Computed values

At the r²SCAN+D3(BJ) level, sulvanite-type copper tantalum selenide (+2.4% uniaxial strain along [111]) shows a cell volume per atom of 22 Å³/atom.

At the PET-MAD-S 1.6 (machine-learned potential) level, Li2NbBiO6 in R-3 (-3% biaxial strain in the (11-20) plane) shows a cell volume per atom of 11 Å³/atom.

At the GFN1-xTB (tight binding) level, boron nitride (BN) in P-6m2 (-0.5% uniaxial strain along [11-20]) shows a cell volume per atom of 9 Å³/atom. When unstrained BN (F-43m) is measured, the volume is 5.91 Å³/atom (diffraction).

At the DFT-PBEsol level, Sn2ScCuO6 in Pmm2 shows a cell volume per atom of 12 Å³/atom.

According to CHGNet 0.3.0 (machine-learned potential), CaBaOSe in P4/mmm (at 1.5 GPa) has a cell volume per atom of 25 Å³/atom.

According to PET-MAD-S 1.6+D3(BJ) (machine-learned potential), Mo2Se3Te in P3m1 has a cell volume per atom of 22 Å³/atom.

At the DFT-PBEsol level, rutile GeO2 in P42/mnm (-2% biaxial strain in the (001) plane) shows a cell volume per atom of 9 Å³/atom. Experimentally, unstrained GeO2 (P42/mnm) has a volume of 9.26 Å³/atom (diffraction).

At the DFT-PBE level, NbBa2ScO6 in P4/mmm (+4.5% biaxial strain in the (001) plane) shows a cell volume per atom of 15 Å³/atom.

At the PET-OMAD-S (machine-learned potential) level, B2 HgLa shows a cell volume per atom of 28 Å³/atom. When it is measured, the volume is 28.25 Å³/atom (diffraction).

At the DFT (r2SCAN) level, NbTi in Pmmn shows a cell volume per atom of 18 Å³/atom.

According to DFT (r2SCAN), zinc phosphide (Zn3P2) in Ia-3 (at 15 GPa) has a cell volume per atom of 16 Å³/atom. Experiment gives Zn3P2 (P42/nmc) at ambient pressure a volume of 18.59 Å³/atom (diffraction).

According to DFT-PBE, Mo2NbTi in Imm2 (-0.8% uniaxial strain along [100]) has a cell volume per atom of 16 Å³/atom.

At the DFT-PBE level, zinc tin nitride (ZnSnN2) in P-4m2 shows a cell volume per atom of 14 Å³/atom.

According to DFT (LDA), copper(II) chloride (CuCl2) in Fm-3m has a cell volume per atom of 18 Å³/atom. When CuCl2 (C2/m) is measured, the volume is 21.92 Å³/atom (diffraction).

At the DFT-PBEsol level, lanthanum hexaboride (LaB6) in Pm-3m shows a cell volume per atom of 10 Å³/atom. Measurements on LaB6 (Pm-3m) find a volume of 10.26 Å³/atom (diffraction).

At the DFT-PBE level, RbCs2Cl3 in I4/mmm shows a cell volume per atom of 42 Å³/atom.